Calculated properties

- Cd2STe [Pmn21], at 2 GPa: DFT-r2SCAN (remark: without LO-TO splitting) highest zone-center phonon 282 cm⁻¹
- hexagonal Mg7Sb [P-6m2, no. 187]: DFT-r2SCAN lattice constant a 6.310 Å, lattice constant c 5.238 Å, density 2.683 g/cm³, mean distance to the nearest neighbour 3.133 Å
- NbPt2 [Immm]: DFT-PBEsol lowest optical phonon at the zone centre (negative if imaginary) 107.6 cm⁻¹
- monoclinic K2Li2PtO4 [C2/m, no. 12], uniaxially strained by -0.5% along [001]: DFT-r2SCAN (remark: without LO-TO splitting) highest zone-center phonon 717 cm⁻¹
- fluorite-type PtSn2: DFT (LDA) volume 22.1 Å³ per atom; vs measured: volume = 22.25 Å³/atom (diffraction)
- monoclinic Cu2ZnCdV2O8 [C2/m, no. 12]: DFT-PBEsol (remark: doubtful) electron effective mass 7.21 electron masses
- fluorite CaF2, uniaxially strained by -1% along [110]: DFT-r2SCAN theoretical band gap 8.05 eV; vs measured: unstrained CaF2 (fluorite, Fm-3m): band gap = 12.0 eV
- orthorhombic LaSe2 [Immm, no. 71], +2.25% (010) biaxial strain, out-of-plane dimension fixed: DFT-r2SCAN mean distance to the nearest neighbour 2.772 Å, shortest distance from La to its first shell of neighbours 2.967 Å, longest distance from La to its first shell of neighbours 3.321 Å
- cubic ScRhZn4 [F-43m, no. 216]: DFT-PBEsol bulk modulus 136 GPa
- rhombohedral NbW6 [R-3m, no. 166]: DFT-PBEsol bulk modulus 304 GPa
- NaLi3B2F10 [C2/m], +0.5% biaxial strain in the (001) plane: PET-OMat-S (machine-learned potential) lowest optical phonon at the zone centre (negative if imaginary) -99.85 cm⁻¹
- Hf3ZrIn2C2 [P3m1]: BLYP formation energy -0.73 eV per atom
- rhombohedral LiRhF6 [R-3, no. 148]: DFT-PBEsol (remark: without LO-TO splitting) highest zone-center phonon 633 cm⁻¹
- hexagonal ScS [P-6m2, no. 187], keeping the ScSe lattice: DFT-PBEsol density of states within about 0.2 eV of the Fermi level 1.450 states/eV per atom, mean Fermi velocity 2.087 10⁵ m/s, Drude plasma energy (mean over directions) 3.560 eV, Drude plasma energy (in the basal plane) 3.714 eV, Drude plasma energy (along c) 3.231 eV, resistivity times mean free path, ρλ (mean over directions) 10.20 10⁻¹⁶ Ω m²
- rhombohedral InGa3N2As2 [R3m, no. 160]: PET-OMat-S (machine-learned potential) bulk modulus 75 GPa
- tetragonal TaRh [P4/nmm, no. 129]: PET-OMat-S (machine-learned potential) shear modulus (Hill average) 57.12 GPa, Young's modulus (Hill average) 156.8 GPa, elastic constant C11 256.3 GPa, elastic constant C12 226.0 GPa, elastic constant C13 164.8 GPa, elastic constant C33 244.4 GPa
- monoclinic KAl2NbO6 [C2/m, no. 12]: DFT (LDA) (remark: doubtful) hole mass (harmonic mean over directions) 1.614 m_e
- monoclinic ZnCd2C3N6 [C2/m, no. 12]: vdW-DF-cx (remark: doubtful) electron effective mass 0.69 electron masses
- monoclinic La2Si2O7 [C2/m, no. 12]: DFT-HSE06 theoretical band gap 6.31 eV
- orthorhombic ScMgAl [Imma, no. 74]: DFT-r2SCAN formation energy -0.24 eV per atom
- V4RhAu3 [I4/mmm], on the lattice of Ta4RhAu3: DFT-r2SCAN (remark: doubtful: the cells may be in different spin or electronic states, so their differences needn't come from the stated change) density of states within about 0.2 eV of the Fermi level 0.798 states/eV per atom
- hexagonal LuZrZn6 [P-6m2, no. 187]: r2SCAN+D3(BJ)-ATM density of states within about 0.2 eV of the Fermi level 0.374 states/eV per atom
- linzhiite (FeSi2): DFT (LDA) lowest optical phonon at the zone centre (negative if imaginary) 233.8 cm⁻¹
- monoclinic BaPbCdO2Br2 [Cm, no. 8]: DFT (LDA) (remark: doubtful: it includes the strain energy of another functional's geometry) formation energy -1.84 eV per atom
- orthorhombic HfTi2N2 [Immm, no. 71]: PET-MAD-S 1.6 (machine-learned potential) bulk modulus 192 GPa
- trigonal Zr2TiMo3N6 [P312, no. 149]: DFT (LDA) density of states within about 0.4 eV of the Fermi level 0.352 states/eV per atom
- Zr4RuRh [P4/mmm]: DFT-r2SCAN density of states within about 0.4 eV of the Fermi level 0.800 states/eV per atom
- In2S3 [R-3c], +4.5% shear strain between [0001] and [1-100]: evGW0@r2SCAN theoretical band gap 1.50 eV; vs measured: unstrained In2S3 (beta, tetragonal, I41/amd): band gap = 2.0 eV (single crystal, optical absorption)
- Cd2Zn2SSe3 [P3m1]: TASK electron effective mass 0.17 electron masses
- tetragonal NaCuHgSnS4 [I-4, no. 82]: r2SCAN+SOC volume 23.8 Å³ per atom
- tetragonal Mo2IrNi [P4/mmm, no. 123]: DFT (LDA) density of states within about 0.2 eV of the Fermi level 0.711 states/eV per atom, mean Fermi velocity 4.261 10⁵ m/s
- tetragonal V2MoPd [P4/nmm, no. 129]: r2SCAN-L formation energy -0.16 eV per atom